Simulation summary

Ni2Mo3O8 (space group P6_3mc), +2% uniaxial deformation along [0001], cell otherwise fixed by r²SCAN (remark: doubtful: a label or description may not fit the structure that was computed) → mean density of states in a window of roughly ±0.4 eV centred on EF 0.256 states/eV per atom, near-EF spin polarization -67.24 %, largest single-site spin moment (m_max) 1.654 μB, E(ε) − E(0) 2.619 meV/atom, stress along the uniaxial loading direction (positive for tension) 4.257 GPa [expt.: unstrained Ni2Mo3O8 (hexagonal, polar honeycomb M2Mo3O8 type, P63mc): ordered moment 1.1 μB (single crystal, for Ni, 2 K, single-crystal neutron diffraction)]
PF3 (phosphorus(III) fluoride) (space group Ama2), under biaxial strain of -1.5% in the (100) plane by r2SCAN+D3(BJ) → E(ε) − E(0) 1.494 meV/atom, average of the two in-plane principal stresses (tension taken as positive) -0.401 GPa
C18H12N4 (space group P-1), at 2 GPa by HSE06+D3 → calculated bandgap 2.1 eV
MnTe (manganese monotelluride) (space group P4_2/mnm) by HSE06 (remark: not the ground state) → largest single-site spin moment (m_max) 4.529 μB [expt.: MnTe (NiAs type, P63/mmc): ordered moment 5 μB (for Mn)]
Na2TaNbO6 (space group Imm2) by HSE06 → CBM effective mass 0.46 m_e
Co3Ga (space group Immm) by AM05 → mean density of states in a window of roughly ±0.2 eV centred on EF 1.140 states/eV per atom, ⟨vF⟩ 2.378 10⁵ m/s, near-EF spin polarization -65.31 %, largest single-site spin moment (m_max) 1.527 μB
Nb4GaTe8 (space group F-43m) by vdW-DF-cx → calculated bandgap 0.0 eV
BaCr2O5 (space group Pmmn), +4.5% uniaxial strain along [001], other dimensions held by AK13 → largest single-site spin moment (m_max) 2.013 μB
CoNiCu6 (space group P4/mmm) by EAM (force field) → lowest optical phonon frequency at Γ (imaginary shown as negative) 111.8 1/cm
Cu2AlGaO4 (space group R-3m) by PBEsol → isotropic shear modulus μ (Hill approximation) 71.75 GPa, Hill Young's modulus EH 189.3 GPa, elastic stiffness coefficient c11 268.7 GPa, elastic stiffness coefficient c12 83.21 GPa, elastic stiffness coefficient c13 103.3 GPa
Mo2ReS4Se2 (space group P3m1) by r2SCAN+D3(BJ) (remark: doubtful: it includes the strain energy of another functional's geometry) → E_f -0.7 eV per atom
CaIn2Te4 (space group I422) by HSE06 → incompressibility 26 GPa
Zr2WS2Se4 (space group P3m1) by rev-vdW-DF2 → E_f -1.1 eV per atom
CaC2 (space group I4/mmm), at 6 GPa by HSE06 → calculated lowest direct band-gap energy E_dir 3.387 eV
ZrPt2Se6 (space group C2/m), under biaxial strain of +2.4% in the (001) plane by TM → CBM effective mass 0.73 m_e
HfO2 (hafnium(IV) oxide) (space group Pca2_1), under +3.38% shear between [010] and [001] by SevenNet-l3i5+D3(BJ) (machine-learned potential) → E(ε) − E(0) 3.279 meV/atom, tangential stress 2.798 GPa
Y2Co6Al3B (space group P-6m2) by HSE06 → mean density of states in a window of roughly ±0.4 eV centred on EF 0.305 states/eV per atom, near-EF spin polarization 46.02 %, largest single-site spin moment (m_max) 1.796 μB
C4H5N3O2 (space group P1), at 4 GPa by r2SCAN+D3(BJ) → longest H–neighbour distance in the first coordination sphere 1.085 angstrom, volume strain εV -14.70 %
Ag2ZnSnS4 (space group Ama2) by PBEsol → cell volume per atom 22 Å³ per atom
BaPb2Ag3O6 (space group C2/m) by rSCAN → mean density of states in a window of roughly ±0.4 eV centred on EF 0.241 states/eV per atom
Ti2FePtCo2Al2 (space group P-4m2) by PBEsol → incompressibility 203 GPa
Sr2MgH6 (space group P-3m1), +1% [11-20] uniaxial strain by r²SCAN → E(ε) − E(0) 0.268 meV/atom, stress along the uniaxial loading direction (positive for tension) 0.897 GPa
Ca2SnPbAsP (space group P4mm) by HISS → cell volume per atom 27 Å³ per atom
LaBi2 (space group P4/nmm) by SG4 (remark: doubtful: it includes the strain energy of another functional's geometry) → E_f -0.7 eV per atom